Q: What does LDA give for L12 PtNi3 [Pm-3m]?
A: The net magnetic moment μ is 0.5 Bohr magnetons per atom.
As measured, it has a saturation moment per atom of 0.38 μB (Cu3Au type (L1_2), ordered, annealed, ordered; extrapolated to 0 K).

Q: What does WC give for Fe$_{3}$GaN [Pm$\bar{3}$m, no. 221]?
A: The net magnetic moment μ is 0.8 Bohr magnetons per atom.

Q: What does GGA-PBE give for NdFeSi [P4/nmm, no. 129] (-4.5% (001) biaxial strain) (remark: doubtful)?
A: The net magnetic moment μ is 0.9 Bohr magnetons per atom.
When unstrained NdFeSi (PbFCl type, P4/nmm) is measured, the saturation moment per atom is 0.467 μB.

Q: What does GGA-PBE give for Pb$_{2}$NbTiO$_{6}$ [P4/mmm, no. 123] (+2% [110] uniaxial strain)?
A: The net magnetic moment μ is 0.0 Bohr magnetons per atom.

Task: estimate the AM05 result for Mn$_{3}$InC [Pm$\bar{3}$m, no. 221].
Answer: net magnetic moment μ 0.8 Bohr magnetons per atom

Task: estimate the GGA-PBE result for MnAl$_{2}$B$_{6}$ [R$\bar{3}$m, no. 166].
Answer: net magnetic moment μ 0.1 Bohr magnetons per atom

Q: What does r²SCAN give for Ba$_{2}$VRuO$_{6}$ [Fmmm, no. 69]?
A: The net magnetic moment μ is 0.0 Bohr magnetons per atom.

Q: What does GGA-PBEsol give for Ni2MnGa [Fm-3m]?
A: The net magnetic moment μ is 1.0 Bohr magnetons per atom.
As measured, it has a saturation moment per atom of 1.04 μB.

Q: What does GGA-PBE give for RhCoAu$_{2}$ [C2/m, no. 12] (lattice fixed to that of RhCoPt$_{2}$)?
A: The net magnetic moment μ is 0.6 Bohr magnetons per atom.

Q: What does rev-vdW-DF2 give for WVSe$_{3}$Te [P3m1, no. 156]?
A: The net magnetic moment μ is 0.1 Bohr magnetons per atom.

Q: What does GGA-PBEsol give for ErNi4In [F-43m, cubic] (remark: doubtful)?
A: The net magnetic moment μ is 0.5 Bohr magnetons per atom.

Task: estimate the B3LYP result for NiAs-type manganese selenide (+1% [1$\bar{1}$00] uniaxial strain).
Answer: net magnetic moment μ 0.0 Bohr magnetons per atom

Q: What does GGA-PBE give for rock-salt europium sulfide (+1.6% [111] uniaxial strain)?
A: The net magnetic moment μ is 3.5 Bohr magnetons per atom.
Measurements on unstrained EuS (Fm-3m) find a saturation moment per atom of 3.5 μB (powder, SQUID magnetometry).

Q: What does HSE give for Ti$_{2}$TaVS$_{8}$ [Cmm2, no. 35]?
A: The net magnetic moment μ is 0.2 Bohr magnetons per atom.

Q: What does r2SCAN+D3(BJ)-ATM give for barium vanadium sulfide [P6$_{3}$/mmc, no. 194]?
A: The net magnetic moment μ is 0.2 Bohr magnetons per atom.

Q: What does LDA give for Mn$_{3}$PdN [Pm$\bar{3}$m, no. 221] (lattice fixed to that of Mn$_{3}$NiN)?
A: The net magnetic moment μ is 0.0 Bohr magnetons per atom.

Q: What does GGA-PBE give for Co$_{9}$Pd [Amm2, no. 38]?
A: The net magnetic moment μ is 1.5 Bohr magnetons per atom.

Task: estimate the LDA result for FeO [Fm-3m] (-2% biaxial strain in the (001) plane).
Answer: net magnetic moment μ 1.8 Bohr magnetons per atom

Task: estimate the rev-vdW-DF2 result for CdI2-type iron(II) bromide [P$\bar{3}$m1, no. 164] (+1% [11$\bar{2}$0] uniaxial strain).
Answer: net magnetic moment μ 1.3 Bohr magnetons per atom
Measurements on unstrained FeBr2 (P-3m1) find a saturation moment per atom of 1.416 μB (in a saturating field, 4.2 K, magnetization above the metamagnetic transition at 3.15 T).

Task: estimate the GGA-PBEsol result for CaMnF$_{4}$ [I4/mcm, no. 140].
Answer: net magnetic moment μ 0.8 Bohr magnetons per atom

Q: What does GGA-PBEsol give for PbRuO3 [Pm-3m]?
A: The net magnetic moment μ is 0.3 Bohr magnetons per atom.

Task: estimate the PBE+U result for InMnF$_{4}$ [I4/mcm, no. 140].
Answer: net magnetic moment μ 0.7 Bohr magnetons per atom

Q: What does GGA-PBE give for Na$_{4}$RuIrO$_{6}$ [C2, no. 5]?
A: The net magnetic moment μ is 0.2 Bohr magnetons per atom.

Q: What does PBE+rVV10L give for MnFe$_{5}$Sn$_{2}$Ge$_{2}$ [Cm, no. 8] (+2% [100] uniaxial strain)?
A: The net magnetic moment μ is 1.1 Bohr magnetons per atom.